Simulation summary

compound  space group  case  method  remark  result  measured
In₃PAs₂  I4̄m2  -  GFN1-xTB (tight binding)  -  lowest optical phonon at the zone centre (negative if imaginary) 23.44 cm⁻¹  -
HfSi₃C₄  P3m1  -  hybrid DFT (HSE06)  -  calculated band gap 1.58 eV  -
baddeleyite-type TiO₂  P2₁/c  -  MACE-MPA-0 (machine-learned potential)  -  formation energy -3.13 eV/atom  TiO2 (rutile, P42/mnm): formation enthalpy = -932 kJ/mol (298 K)
Au3TaS2Te2  Cmm2  -1.6% biaxial strain in the (010) plane  SCAN  -  volume 26.5 Å³/atom  -
Zn₂SSe  P4/mmm  -  PET-OMAD-S (machine-learned potential)  -  elastic constant C44 41.42 GPa  -
HfF₄  P2/c  -  DFT (LDA)  -  calculated band gap 6.24 eV  -
rock-salt AgBr  -  -  DFT-PBE  without LO-TO splitting  highest zone-center phonon frequency 68 cm-1  highest zone-centre phonon = 79 cm⁻¹ (290 K, far-infrared reflection)
AlB₅N₆  R32  -1.6% uniaxial strain along [11-20]  PBE+D3(BJ)  -  volume 9.5 Å³/atom  -
GeSc₂SeTe₃  Imm2  -  DFT-PBE  doubtful: the gap is so narrow that the bands may be inverted  mean electron effective mass 0.38 m_e  -
MnSn2  I4/mcm  -  CHGNet 0.3.0 (machine-learned potential)  -  lowest optical phonon at the zone centre (negative if imaginary) 54.50 cm⁻¹  -
rock-salt GdN  -  at 12 GPa  DFT-PBEsol  -  net magnetic moment 3.50 μB/atom  GdN (Fm-3m) at ambient pressure: saturation moment per atom = 3.3 μB (0 K)
GeSiO₂S₂  C2  +0.75% shear strain between [010] and [100]  DFT-PBEsol  doubtful  hole mass (harmonic mean over directions) 2.092 m_e  -
NbW₂MoS₈  Pmm2  +1% biaxial strain in the (010) plane  PBE+D3(BJ)  -  density of states within about 0.4 eV of the Fermi level 0.225 states/eV per atom; energy relative to the unstrained cell 2.915 meV/atom; mean in-plane stress, positive in tension 2.675 GPa  -
zinc-blende SnGe  -  -  GFN1-xTB (tight binding)  -  shear modulus (Hill average) 22.60 GPa; Young's modulus (Hill average) 60.76 GPa; elastic constant C11 86.24 GPa; elastic constant C12 54.31 GPa; elastic constant C44 28.53 GPa  -
Li₂TaSbO₆  R3  -  PET-OMat-S (machine-learned potential)  -  elastic constant C44 132.6 GPa; Poisson's ratio (Hill average) 0.197; longitudinal speed of sound in a polycrystal 6.662 km/s; transverse speed of sound in a polycrystal 4.092 km/s; elastic Debye temperature 609.5 K  -
Li4Tl2CSe  R-3m  -  AM05  -  formation energy 0.08 eV/atom  -
AgCuZn₂  P4/mmm  +3% uniaxial strain along [110]  DFT-PBEsol  -  calculated band gap 0.00 eV  -
MgCdZn₂Te₄  Pm  -  DFT (LDA)  -  calculated band gap 0.89 eV  -
PbSe  -  sheet, +2.4% biaxial strain in its plane  DFT-PBE  -  ionization energy 4.73 eV  -
GaSbTe2Se  -  sheet  DFT (r2SCAN)  doubtful  work function 5.39 eV  -
CdZn₄Te₅  I4̄m2  at 4 GPa  bond-order (force field)  -  volume 26.8 Å³/atom  -
CoPtAl₅  Cm  -  DFT-PBEsol  -  formation energy -0.37 eV/atom  -
Pb₃Tl₂O₅F₂  I4/mmm  -  SevenNet-l3i5 (machine-learned potential)  -  lowest optical phonon at the zone centre (negative if imaginary) -193.0 cm⁻¹  -
Hf2ZrNbO8  R3m  -  DFT-PBEsol  -  density 8.809 g/cm³; mean distance to the nearest neighbour 2.162 Å; lattice constant a 3.544 Å; lattice constant c 34.80 Å; mean distance from the Nb site to its 8 nearest neighbours 2.152 Å  -